DFT results

We ran SevenNet-0 (machine-learned potential) on Co2RhIr (R-3m) and found that its C44 is 52.56 GPa, its ν (Hill average) is 0.381, its longitudinal wave velocity of the polycrystalline aggregate is 4.957 km/s, its shear sound speed (polycrystalline) is 2.173 km/s and its Debye temperature from elastic constants is 313.9 K. When wurtzite InAs (P63mc) is calculated with DFT-r2SCAN, the C44 is 23.20 GPa, the ν (Hill average) is 0.287, the theoretical Vickers hardness (Hv, empirical model) is 4.287 GPa, the longitudinal wave velocity of the polycrystalline aggregate is 4.146 km/s, the shear sound speed (polycrystalline) is 2.266 km/s and the Debye temperature from elastic constants is 246.3 K. In experiments on InAs (F-43m), the Poisson's ratio is 0.3, the longitudinal speed of sound is 4.2 km/s, the transverse speed of sound is 2.35 km/s and the Debye temperature is 249 K (bulk value). In experiments on InAs (sphalerite, F-43m), the Vickers hardness is 3.3 GPa. When SrH2 (P42/mnm) is calculated with PET-MAD-S 1.6 (machine-learned potential), the C44 is 21.42 GPa and the ν (Hill average) is 0.290. When Ni3Co3Ru2 (P-4m2) is calculated with PET-OMat-S (machine-learned potential), the C44 is 135.3 GPa. When B3NP2 (P3m1) is calculated with PET-OMAD-S (machine-learned potential), the C44 is 147.3 GPa, the ν (Hill average) is 0.207, the theoretical Vickers hardness (Hv, empirical model) is 21.81 GPa, the longitudinal wave velocity of the polycrystalline aggregate is 11.23 km/s, the shear sound speed (polycrystalline) is 6.830 km/s and the Debye temperature from elastic constants is 1054 K. We ran PET-OMAD-S+D3(BJ) (machine-learned potential) on AlGaNP (P3m1) and found that its C44 is 44.17 GPa, its ν (Hill average) is 0.310, its theoretical Vickers hardness (Hv, empirical model) is 7.875 GPa, its longitudinal wave velocity of the polycrystalline aggregate is 6.872 km/s, its shear sound speed (polycrystalline) is 3.603 km/s and its Debye temperature from elastic constants is 490.4 K. We ran PET-OMAD-S+D3(BJ) (machine-learned potential) on Sc2Te2ClI (P3m1) and found that its C44 is 16.18 GPa and its ν (Hill average) is 0.247. When rock-salt ZrN (Fm-3m) is calculated with DFT-r2SCAN, the C44 is 127.8 GPa, the ν (Hill average) is 0.248, the longitudinal wave velocity of the polycrystalline aggregate is 8.119 km/s, the shear sound speed (polycrystalline) is 4.697 km/s and the Debye temperature from elastic constants is 676.7 K. Experimentally, it has a C44 of 138 GPa (295 K, neutron scattering), a Poisson's ratio of 0.25 and a Debye temperature of 515 K (calorimetric). When fcc Ir is calculated with DFT-PBEsol, the C44 is 283.7 GPa, the ν (Hill average) is 0.241, the longitudinal wave velocity of the polycrystalline aggregate is 5.617 km/s, the shear sound speed (polycrystalline) is 3.281 km/s and the Debye temperature from elastic constants is 448.6 K. Experimentally, Ir (Fm-3m) has a C44 of 256 GPa (single crystal, 300 K), a Poisson's ratio of 0.26, a longitudinal speed of sound of 5285 m/s (polycrystal, 293 K), a transverse speed of sound of 3050 m/s (fcc) and a Debye temperature of 425 K (fcc, 0 K). We ran SevenNet-0 (machine-learned potential) on TiNiSi (P-62m) and found that its C44 is 82.92 GPa, its ν (Hill average) is 0.337, its longitudinal wave velocity of the polycrystalline aggregate is 6.857 km/s, its shear sound speed (polycrystalline) is 3.401 km/s and its Debye temperature from elastic constants is 481.6 K. When Nb2TaTiN4 (P3m1) is calculated with PET-MAD-S 1.6 (machine-learned potential), the C44 is 201.3 GPa, the ν (Hill average) is 0.169, the longitudinal wave velocity of the polycrystalline aggregate is 7.688 km/s, the shear sound speed (polycrystalline) is 4.852 km/s and the Debye temperature from elastic constants is 724.0 K. We ran CHGNet 0.3.0 (machine-learned potential) on Li2SbNbO6 (R-3) and found that its C44 is 82.34 GPa, its ν (Hill average) is 0.269, its longitudinal wave velocity of the polycrystalline aggregate is 6.733 km/s, its shear sound speed (polycrystalline) is 3.785 km/s and its Debye temperature from elastic constants is 564.2 K. We ran PET-OMAD-S (machine-learned potential) on TaTiCSi (R3m) and found that its C44 is 30.20 GPa. When Zn8S4Se3Te (P3m1) is calculated with Stillinger-Weber (force field), the C44 is 28.37 GPa, the ν (Hill average) is 0.334, the longitudinal wave velocity of the polycrystalline aggregate is 5.352 km/s, the shear sound speed (polycrystalline) is 2.670 km/s and the Debye temperature from elastic constants is 317.3 K. We ran MACE-MPA-0 (machine-learned potential) on Mg4As2Te (P4/mmm) and found that its C44 is 15.27 GPa. We ran SevenNet-l3i5 (machine-learned potential) on GaInMnO4 (R3m) (remark: not the ground state) and found that its C44 is 35.36 GPa, its ν (Hill average) is 0.366, its longitudinal wave velocity of the polycrystalline aggregate is 5.748 km/s, its shear sound speed (polycrystalline) is 2.641 km/s and its Debye temperature from elastic constants is 380.3 K.